r²SCAN run on tantalum niobium nitride (Ta2NbN3) in P-6m2, No. 187 finished: density of states within about 0.4 eV of the Fermi level = 0.251 states/eV per atom
optB86b-vdW run on intermetallic MnFeRh2 in P4/mmm, No. 123 (remark: doubtful: it includes the strain energy of another functional's geometry) finished: formation energy = -0.04 eV per atom
r2SCAN+D3(BJ)-ATM run on hafnium titanium vanadium oxide (HfTi2VO8) in Pm, No. 6, +0.8% uniaxial strain along [100] finished: largest spin moment on one atom = 0.784 μB
GGA-PBE run on zinc hafnium tin nitride (Zn2HfSnN4) in Pc, No. 7, +1.5% uniaxial strain along [010], other dimensions held finished: electron effective mass = 0.20 electron masses
MACE-MPA-0+D3(BJ) (machine-learned potential) run on hafnium zirconium sulfide (Hf3Zr2S10) in P-3m1, No. 164 finished: lowest optical phonon at the zone centre (negative if imaginary) = 12.33 cm⁻¹
LDA+U run on magnesium zinc selenide (Mg3ZnSe4) in Cmmm, No. 65 (remark: doubtful) finished: hole mass (harmonic mean over directions) = 0.555 m_e
PBE+U run on PrBi2O4Br in P4/mmm, No. 123 finished: magnetic moment = 0.25 μB per atom
GW (G0W0@PBE) run on zinc-blende gallium monophosphide in F-43m, No. 216, +2% uniaxial strain along [110] finished: theoretical band gap = 1.90 eV; vs experimental value: unstrained GaP (F-43m): band gap 2.26 eV (300 K)
GGA-PBE run on magnesium manganese tin hydride (MgMnSn2H6) in Amm2, No. 38 finished: formation energy = 0.31 eV per atom
GGA-PBE run on Ge2COS in Cc, No. 9, +1.5% biaxial strain in the (001) plane, other dimensions held finished: mean distance to the nearest neighbour = 1.924 Å, shortest distance from C to its first shell of neighbours = 1.878 Å, longest distance from C to its first shell of neighbours = 1.896 Å
PBE+D3(BJ) run on BiSbS3 in R3m, No. 160 finished: volume = 24.5 Å³ per atom
GGA-PBEsol run on Fe2SSe in P-6m2, at 4 GPa finished: lattice constant a = 3.349 Å, lattice constant c = 5.145 Å, density = 7.401 g/cm³, mean distance to the nearest neighbour = 2.296 Å
GGA-PBEsol run on zinc cadmium telluride (ZnCd3Te4) in P-43m, No. 215 finished: theoretical band gap = 0.78 eV
HSE06@PBE run on barium calcium hafnium oxide (BaCaHf2O6) in I-42m, No. 121 finished: theoretical smallest direct gap = 5.904 eV
GGA-PBE run on InAlAsSb in R3m, No. 160, -0.5% uniaxial strain along [0001] (remark: without LO-TO splitting) finished: highest zone-center phonon = 332 cm⁻¹
GGA-PBEsol run on nickel manganese vanadium oxide (NiMnV2O7) in C2, No. 5 finished: volume = 11.7 Å³ per atom
GGA-PBEsol run on calcium palladium arsenide (CaPd2As2) in I4/mmm, No. 139, +1% biaxial strain in the (001) plane finished: theoretical band gap = 0.00 eV; vs experimental value: unstrained CaPd2As2 (ThCr2Si2 type, collapsed tetragonal, I4/mmm): band gap 0 eV (a metal, no gap)
GGA-PBE run on intermetallic AuCuSn2 in P-3m1, No. 164 (remark: doubtful: the k-mesh, or the interpolation on it, may be too coarse) finished: density of states within about 0.2 eV of the Fermi level = 0.339 states/eV per atom, mean Fermi velocity = 11.05 10⁵ m/s
PET-OMat-S (machine-learned potential) run on wurtzite indium monoantimonide in P63mc, No. 186, +0.8% uniaxial strain along [1-100] finished: energy relative to the unstrained cell = 0.393 meV/atom, uniaxial stress, positive in tension = 0.420 GPa
r²SCAN run on hexagonal titanium diboride (remark: without LO-TO splitting) finished: highest zone-center phonon = 894 cm⁻¹
GGA-PBE run on cubic chromium(III) nitride, -2% uniaxial strain along [111] (remark: not the ground state) finished: magnetic moment = 1.23 μB per atom
GGA-PBEsol run on hafnium zirconate (HfZrO4) in I41/a, No. 88, +4.5% biaxial strain in the (001) plane, other dimensions held finished: mean distance to the nearest neighbour = 2.087 Å, shortest distance from Hf to its first shell of neighbours = 2.077 Å, longest distance from Hf to its first shell of neighbours = 2.077 Å
PET-OMat-S (machine-learned potential) run on BaEuV2O6 in P4/mmm finished: lowest optical phonon at the zone centre (negative if imaginary) = -69.81 cm⁻¹
PBEsol+D3(BJ) run on germanium(IV) oxide (GeO2) in C2/c, No. 15, +0.5% biaxial strain in the (001) plane (remark: doubtful) finished: hole mass (harmonic mean over directions) = 5.309 m_e
r²SCAN run on magnesium gold antimonide (Mg6AuSb) in Amm2, No. 38 finished: theoretical band gap = 0.00 eV
vdW-DF-C09 run on tungsten molybdenum oxide (WMoO6) in Cmm2, No. 35, +2% uniaxial strain along [100] (remark: doubtful) finished: hole mass (harmonic mean over directions) = 1.799 m_e
PET-OMat-S (machine-learned potential) run on MgAuN in F-43m finished: lowest optical phonon at the zone centre (negative if imaginary) = -240.5 cm⁻¹
MACE-MPA-0 (machine-learned potential) run on Ba2SrHfTi2O9 in Cmmm, No. 65 finished: volume = 13.4 Å³ per atom
DFT-LDA run on Mo3ReS8 in Pmm2, -3% biaxial strain in the (010) plane, other dimensions held finished: density of states within about 0.4 eV of the Fermi level = 0.226 states/eV per atom
Stillinger-Weber (force field) run on Hg5SSe4 in I-4m2, No. 119 finished: bulk modulus = 55 GPa
PET-OMAD-S (machine-learned potential) run on intermetallic Ta3Mo in P4/mmm, No. 123, -2.25% biaxial strain in the (001) plane, other dimensions held (remark: without LO-TO splitting) finished: highest zone-center phonon = 226 cm⁻¹
SCAN run on intermetallic Ag2CuSn in P3m1, No. 156 finished: mean Fermi velocity = 9.725 10⁵ m/s